Calculated properties

tetragonal SiC (space group P$\bar{4}$m2), biaxial ε$_∥$ = +0.5%, (001) plane by GGA-PBEsol → density of states within about 0.2 eV of the Fermi level 0.250 states/eV per atom
trigonal PbGe$_2$C (space group P3m1), using the SnGe$_2$C cell parameters by r²SCAN → density of states within about 0.2 eV of the Fermi level 0.277 states/eV per atom
monoclinic ordered In$_{0.6}$Al$_{0.4}$P (space group C2/m) by HSE → density of states within about 0.2 eV of the Fermi level 0.330 states/eV per atom
Co2B (space group I4/mcm), at 7.5 GPa by GGA-PBEsol → density of states within about 0.2 eV of the Fermi level 1.040 states/eV per atom, spin polarisation near the Fermi level -48.04 %, largest spin moment on one atom 0.886 μB; vs experimental value: Co2B (tetragonal CuAl2-type, I4/mcm) at ambient pressure: ordered moment = 0.8 μB (for Co)
tetragonal Cu$_2$NiTaTi (space group P4/nmm) by r²SCAN (remark: doubtful) → density of states within about 0.2 eV of the Fermi level 0.434 states/eV per atom
NaCl-type PuSb by r²SCAN → density of states within about 0.2 eV of the Fermi level 2.569 states/eV per atom, mean Fermi velocity 1.075 10⁵ m/s, spin polarisation near the Fermi level 96.49 %, largest spin moment on one atom 4.981 μB; vs experimental value: ordered moment = 0.75 μB (single crystal, for Pu, neutron diffraction)
trigonal In$_2$B$_2$N$_3$As (space group P3m1) by LDA → density of states within about 0.2 eV of the Fermi level 0.200 states/eV per atom
rhombohedral BiHfMg$_2$O$_6$ (space group R3), biaxial ε$_∥$ = -1.2%, (0001) plane by r²SCAN → density of states within about 0.2 eV of the Fermi level 0.482 states/eV per atom, energy relative to the unstrained cell 3.611 meV/atom, mean in-plane stress, positive in tension -3.854 GPa
monoclinic SnZrSSe$_3$ (space group Cm), biaxial ε$_∥$ = +1.6%, (100) plane by r2SCAN+D3(BJ) → density of states within about 0.2 eV of the Fermi level 0.142 states/eV per atom, energy relative to the unstrained cell 4.680 meV/atom, mean in-plane stress, positive in tension 1.802 GPa
tetragonal Al$_4$Zr$_2$Y (space group I4/mmm) by LDA → density of states within about 0.2 eV of the Fermi level 0.990 states/eV per atom
hexagonal Ni$_3$Ta (space group P6$_3$/mmc) by LDA → density of states within about 0.2 eV of the Fermi level 0.508 states/eV per atom
PtPd5 (space group P-62m) by BEEF-vdW → density of states within about 0.2 eV of the Fermi level 2.455 states/eV per atom
tetragonal ZnMgCaSi$_2$ (space group I$\bar{4}$m2) by HISS → density of states within about 0.2 eV of the Fermi level 0.147 states/eV per atom, shear modulus (Hill average) 42.10 GPa, Young's modulus (Hill average) 104.1 GPa, elastic constant C11 130.5 GPa, elastic constant C12 27.51 GPa, elastic constant C13 31.56 GPa
orthorhombic GaAlCoLa (space group Cmc2$_1$) by TM → density of states within about 0.2 eV of the Fermi level 0.442 states/eV per atom
hexagonal Co$_5$Sc (space group P6/mmm) by AM05 → density of states within about 0.2 eV of the Fermi level 1.430 states/eV per atom, spin polarisation near the Fermi level -76.20 %, largest spin moment on one atom 1.572 μB
hexagonal Al$_3$Pt$_2$U (space group P6/mmm) by rMS-RPBEl (remark: not the ground state) → density of states within about 0.2 eV of the Fermi level 0.924 states/eV per atom, spin polarisation near the Fermi level 51.93 %, largest spin moment on one atom 1.988 μB
rhombohedral Al$_2$Zr$_5$Si$_3$ (space group R$\bar{3}$m) by r2SCAN+D3(BJ)-ATM → density of states within about 0.2 eV of the Fermi level 0.483 states/eV per atom
tetragonal TiSc$_2$Mg$_2$ (space group I4/mmm) by GGA-PBEsol → density of states within about 0.2 eV of the Fermi level 0.871 states/eV per atom
SrZrSb (space group I4/mmm), +1.2% biaxial strain in the (001) plane by LDA (VWN) → density of states within about 0.2 eV of the Fermi level 1.028 states/eV per atom
hexagonal AlMn$_4$C$_2$As (space group P$\bar{6}$m2), ferromagnetic order by PBEsol+SOC → density of states within about 0.2 eV of the Fermi level 0.673 states/eV per atom, largest spin moment on one atom 1.882 μB, largest orbital moment on one atom, in size 0.006 μB
hexagonal Al$_6$Ga$_2$Ir (space group P$\bar{6}$2m) by GGA-PBEsol → density of states within about 0.2 eV of the Fermi level 0.290 states/eV per atom, shear modulus (Hill average) 43.21 GPa, Young's modulus (Hill average) 112.3 GPa, elastic constant C11 181.5 GPa, elastic constant C12 54.55 GPa, elastic constant C13 70.60 GPa
trigonal SnGe$_2$C (space group P3m1) by r²SCAN → density of states within about 0.2 eV of the Fermi level 0.301 states/eV per atom
cubic ZnRu$_2$Nb (space group Fm$\bar{3}$m), using the WRu$_2$Zn cell parameters by SCAN → density of states within about 0.2 eV of the Fermi level 0.782 states/eV per atom, mean Fermi velocity 3.850 10⁵ m/s
orthorhombic BiBa$_3$As$_4$ (space group Immm), +1.5% [001] uniaxial strain by r²SCAN (remark: doubtful) → density of states within about 0.2 eV of the Fermi level 0.308 states/eV per atom